DFT results

zinc-blende AlP, +0.8% uniaxial strain along [001] by r2SCAN+D4 → computed band-gap energy 1.9 eV; vs experimental value: unstrained AlP (F-43m): band gap = 2.42 eV (298 K)
CsCl-type RbBr in Pm-3m, on the lattice of CsBr by PBE0 → computed band-gap energy 5.6 eV; vs experimental value: unstrained RbBr (Fm-3m): band gap = 7.2 eV
anti-NiAs-type NbN, +2.4% biaxial strain in the (0001) plane, other dimensions held by DFT (PBEsol) → computed band-gap energy 0.0 eV; vs experimental value: unstrained NbN (δ, cubic, Fm-3m): band gap = 0 eV (a metal, no gap)
GaIn2N3 in P-3m1, on the lattice of Sc2GaN3 by HSE06 hybrid DFT → computed band-gap energy 2.2 eV
cubic BP, -3% uniaxial strain along [111] by HSE06 hybrid DFT → computed band-gap energy 1.8 eV; vs experimental value: unstrained BP (zinc blende, F-43m): band gap = 2.0 eV
GaP, +2.4% biaxial strain in the (001) plane, other dimensions held by PBE+D3(BJ) → computed band-gap energy 1.3 eV; vs experimental value: unstrained GaP (zincblende, F-43m): band gap = 2.25 eV (300 K)
tetragonal TiH2 by HSE06+D3(BJ) → computed band-gap energy 0.0 eV; vs experimental value: TiH2 (Fm-3m): band gap = 0 eV (metallic, no gap)
L12 ScGa3 in Pm-3m, -0.75% biaxial strain in the (111) plane by DFT (PBEsol) → computed band-gap energy 0.0 eV; vs experimental value: unstrained ScGa3 (Pm-3m): band gap = 0 eV (a metal, no gap)
MgO in Fm-3m, +2% biaxial strain in the (110) plane by PBE0@PBE → computed band-gap energy 6.8 eV; vs experimental value: unstrained MgO (rock salt, Fm-3m): band gap = 7.83 eV
ZnSe, +2% biaxial strain in the (110) plane by DFT (PBEsol) → computed band-gap energy 1.0 eV; vs experimental value: unstrained ZnSe (F-43m): band gap = 2.58 eV (298 K)
BN in P-6m2, +1.5% biaxial strain in the (0001) plane by rev-vdW-DF2 → computed band-gap energy 4.2 eV; vs experimental value: unstrained BN (P-6m2): optical gap = 6.04 eV (deep-UV cryogenic micro-photoluminescence of the exciton)
CuAu-ordered Ga2PAs in P-4m2 by B3LYP → computed band-gap energy 2.3 eV; vs experimental value: GaP0.5As0.5 (alloy, F-43m): band gap = 2.05 eV
nickeline (NiAs) in P63/mmc, +1% biaxial strain in the (0001) plane by DFT (PBEsol) → computed band-gap energy 0.0 eV; vs experimental value: unstrained NiAs (niccolite, P63/mmc): band gap = 0 eV (metallic, no gap)
InN, +1% uniaxial strain along [0001], other dimensions held by DFT (PBE) → computed band-gap energy 0.0 eV; vs experimental value: unstrained InN (wurtzite, P63mc): band gap = 0.7 eV (298 K, approximate)
RbN3 in P4/mmm, at 4 GPa by DFT (PBEsol) → computed band-gap energy 3.7 eV
6H-SiC in P63mc by PBE0@PBE → computed band-gap energy 3.6 eV; vs experimental value: band gap = 3.03 eV (6H, 300 K)
Mg2SrAs2 in P-3m1 by DFT-LDA → computed band-gap energy 1.2 eV
GeSiC2 in P-4m2 by GW (G0W0@PBE) → computed band-gap energy 2.2 eV
cubic ZnS by HSE06 hybrid DFT → computed band-gap energy 3.5 eV; vs experimental value: band gap = 3.6 eV (sphalerite)
AlRu2Ti in P4/mmm by r2SCAN meta-GGA → computed band-gap energy 0.0 eV
MgGeO3 ilmenite by DFT (PBEsol) → computed band-gap energy 3.9 eV; vs experimental value: MgGeO3 (Pbca): optical gap = 5.68 eV (polycrystal, 295 K, diffuse reflectance)
antifluorite Na2S in Fm-3m by DFT (PBEsol) → computed band-gap energy 2.4 eV
CsCl-type CsI by GW (G0W0@PBE) → computed band-gap energy 5.8 eV; vs experimental value: band gap = 6.14 eV (at 9 K, by three-photon spectroscopy, on a single crystal)
BiH3 in Pm-3m by HSE06 hybrid DFT → computed band-gap energy 0.0 eV
HgLi in Pm-3m, on the lattice of LiPb by DFT-LDA → computed band-gap energy 0.0 eV
cubic BAs in F-43m by GLLB-SC → computed band-gap energy 1.7 eV; vs experimental value: band gap = 1.83 eV (zincblende, single crystal, UV-Vis transmission)
antifluorite Na2Se by HSE06 hybrid DFT → computed band-gap energy 3.0 eV
MgCd2Te3 in I-4m2 by r2SCAN meta-GGA → computed band-gap energy 1.7 eV
Sc4AsP3 in Pm-3m by DFT (PBEsol) → computed band-gap energy 0.0 eV
rock-salt SrS by GW (G0W0@PBEsol) → computed band-gap energy 3.8 eV; vs experimental value: band gap = 4.3 eV (rock salt, indirect)
HgBaO2 in R-3m, -1% biaxial strain in the (0001) plane by revPBE → computed band-gap energy 2.5 eV
ZrHfCN in P3m1, on the lattice of HfNbCN by DFT (PBEsol) → computed band-gap energy 0.0 eV